DFT results

strontium fluorosilicate [R-3] | r²SCAN | ρ_calc 3.481 g/cm^3 | average nearest-neighbor distance ⟨d_NN⟩ 1.788 angstrom | unit-cell edge length a 5.161 angstrom | unit-cell edge length c 14.25 angstrom | average distance from the Sr site to its 6 nearest neighbors 2.450 angstrom
WPtCu [P4/nmm] | LDA | average volume per atom 13.8 Å³/atom
WCr2 [Fmmm] | PBEsol | average volume per atom 12.8 Å³/atom
NbRhSi [F-43m], with the lattice vectors of NbRhGe | r²SCAN | average nearest-neighbor distance ⟨d_NN⟩ 2.572 angstrom | average distance from the Si site to its 4 nearest neighbors 2.572 angstrom
NbB3 [R-3m] | HSE06 | computed energy band gap 0.00 eV
SrLaAu2P2 [P-3m1], uniaxial strain ∥ [11-20]: -3.6% | r²SCAN | DOS near E_F (about ±0.2 eV) 0.334 states/eV per atom | energy difference ΔE with respect to the unstrained lattice 12.94 meV per atom | σ (uniaxial, tension positive) -5.029 GPa
Na3ClF2 [P-3m1] | r2SCAN+rVV10 | effective mass of electrons 0.53 m₀
La2Y2BiSb [Imma] | GAM | computed energy band gap 0.00 eV
Ba2RuGaO6 [Fm-3m] | MACE-MPA-0 (machine-learned potential) (remark: not the ground state) | bulk modulus B_0 138 GPa
cadmium telluride | PET-OMat-S (machine-learned potential) | Tr(κ_L)/3 at room temperature 5.858 W/m-K | average lattice thermal conductivity of the isotopically pure crystal at room temperature 5.963 W/m-K [observed: thermal conductivity = 7.5 W/(m K) (300 K)]
Na2KAt3 [P-3m1] | TM | computed energy band gap 2.84 eV
YScO3 [Imma] | HSE06 | computed energy band gap 5.22 eV [observed: YScO3 (phase not stated): band gap = 5.8 eV (film, co-sputtered on Ge)]
Na2YBiTeSe3 [Pm] | HSE06 | computed energy band gap 2.32 eV
HgZnSn2P4 [I-4] | HSEsol | computed E_g (direct) 1.100 eV | directionally averaged hole effective mass (harmonic mean) 0.158 m₀
Zr2MoAu [Fm-3m] | r²SCAN | unit-cell edge length a 6.731 angstrom | ρ_calc 10.35 g/cm^3 | average nearest-neighbor distance ⟨d_NN⟩ 2.915 angstrom
PSCl [P3m1] | r2SCAN+D3(BJ) | directionally averaged hole effective mass (harmonic mean) 0.786 m₀
Sc2S2Te [Immm] | GW (G₀W₀@HSE06) | computed E_g (direct) 2.656 eV
AgAuAl2O4 [P-6m2] | PBEsol | static k value 11.8
Sn6SiO8 [F-43m], under 5 GPa | r²SCAN (remark: without LO-TO splitting) | maximum zone-center phonon frequency (no LO-TO splitting) 894 1/cm
KBiO2 [C2/c], biaxial ε_∥ = +3%, (010) plane | r²SCAN | maximum first-shell Bi–neighbour separation r_max 2.381 angstrom | out-of-plane strain normal to (010) -2.783 %
SnGe7C4 [P3m1], uniaxial strain ∥ [11-20]: +1% | r²SCAN | average volume per atom 16.0 Å³/atom
Rb2PdH6 [Fm-3m], at 3 GPa | HSE06 | computed energy band gap 4.31 eV
Pb3MgSe2Te2 [R3m], biaxial ε_∥ = +1%, (10-10) plane | r²SCAN | lowest ω_opt(Γ) (< 0 if imaginary) 32.82 1/cm
gamma-titanium aluminide [P4/mmm], shear strain of +2.4% between the [001] and [110] directions | PET-OMAD-S (machine-learned potential) | lowest ω_opt(Γ) (< 0 if imaginary) 263.2 1/cm
Hf2VMo2 [R-3m], uniaxial strain ∥ [11-20]: +3.6% | PBEsol | average volume per atom 17.0 Å³/atom
CdZn4Se5 [R3m], -1.5% biaxial strain in the (0001) plane | PBEsol | computed energy band gap 0.78 eV [observed: Cd0.2Zn0.8Se (alloy, zincblende, F-43m): band gap = 2.37 eV (film, 300 K, spectroscopic ellipsometry)]
rock-salt cadmium(II) sulfide, biaxial ε_∥ = -1%, (110) plane | PBEsol | average volume per atom 19.5 Å³/atom [observed: unstrained CdS (F-43m): volume = 24.81 Å³/atom (diffraction)]
manganese aluminum boride MAB phase | LDA | DOS near E_F (about ±0.2 eV) 0.627 states/eV per atom | spin polarization near the Fermi level 21.04 % | maximum site-projected spin moment 0.344 μB [observed: ordered moment = 0.71 μB (for Mn, 1.6 K, neutron powder diffraction)]
HfRuCoAl [F-43m], with the lattice vectors of HfRuIrAl | LAK | maximum site-projected spin moment 0.849 μB
ScTiRh [P-62m] | PET-OMAD-S (machine-learned potential) | enthalpy of formation -0.61 eV/atom
PtAg3 [P4/mmm] | PET-OMAD-S (machine-learned potential) (remark: without LO-TO splitting) | maximum zone-center phonon frequency (no LO-TO splitting) 182 1/cm
KSrRhF6 [P312] | PBEsol | bulk modulus B_0 55 GPa